With HSE06, we obtain for CoSnF₄ (P1̄) a calculated VBM–CBM gap of 4.4 eV. Calculations on PdSeS (C2/m) with HSE06 yield a calculated VBM–CBM gap of 0.2 eV. Experimentally, PdSeS (alloy, Pbca) has a band gap of 0.65 eV. With r²SCAN+rVV10, we obtain for ordered Cd₀.₅Zn₀.₅Te₀.₅Se₀.₅ (P3m1) a calculated VBM–CBM gap of 0.3 eV. With HSE06, we obtain for C₂₀H₃₂MnN₆O₁₂ (P1̄) a calculated VBM–CBM gap of 3.5 eV.